Computed values

| Formula | Symmetry | Case | experiment | Method | Result |
|---|---|---|---|---|---|
| HfSe₄Ta | P2/m | - | - | PBE+D3(BJ) | lattice constant a 6.089 angstrom; b-axis length 3.562 angstrom; unit cell dimension c 6.192 angstrom; crystal density 8.350 g cm⁻³; nearest-neighbor distance averaged over all atoms 2.613 angstrom; ∠(a, c) of the conventional cell 90.09 ° |
| HgTe | F4̄3m | Sb_Te, Sb doping level: 12.5% | - | GGA-PBE | lattice constant a 6.639 angstrom; average nearest-neighbor distance at the 4-coordinate dopant site 2.769 angstrom; change in cell volume per atom -0.787 % |
| N₄Sn₃ | I4̄3d | - | N4Sn3 (γ, spinel, Fd-3m): density = 7.42 g/cm³ | GGA-PBEsol | lattice constant a 7.428 angstrom; crystal density 6.679 g cm⁻³; nearest-neighbor distance averaged over all atoms 2.058 angstrom; mean interatomic distance between tin and its 4 nearest neighbouring atoms 2.058 angstrom |
| PtSe₂ | - | Hf_Pt in a sheet, 1 out of 12 | - | r²SCAN | lattice constant a 3.692 angstrom; thickness d from the bottommost to the topmost atom 2.938 angstrom; average nearest-neighbor distance at the 6-coordinate dopant site 2.678 angstrom; relative change in area per atom -0.654 % |
| PtSn4 | Ccce | - | a = 6.421, b = 11.359, c = 6.377 Å (orthorhombic PtSn4 type, single crystal, 300 K, Ccca setting, single-crystal X-ray diffraction, on the paper's own axes) | GGA-PBEsol | lattice constant a 6.423 angstrom; b-axis length 11.41 angstrom; unit cell dimension c 6.382 angstrom; crystal density 9.513 g cm⁻³; nearest-neighbor distance averaged over all atoms 2.788 angstrom; shortest interatomic distance 2.788 angstrom |
| NiSi | - | film with its surfaces parallel to the (001) planes, thickness ≈ 8 Å | - | GGA-PBEsol | lattice constant a 3.376 angstrom; b-axis length 5.082 angstrom; nearest-neighbor distance averaged over all atoms 2.251 angstrom; thickness d from the bottommost to the topmost atom 6.711 angstrom |
| alpha-cristobalite GeO₂ | - | Ga_Ge, Ga doping level: 25% | - | GGA-PBEsol | lattice constant a 5.019 angstrom; unit cell dimension c 7.153 angstrom; average nearest-neighbor distance at the 4-coordinate dopant site 1.838 angstrom |
| Al₁₂Hf₃Sc | P4mm | - | - | GGA-PBE | lattice constant a 4.007 angstrom; unit cell dimension c 17.22 angstrom |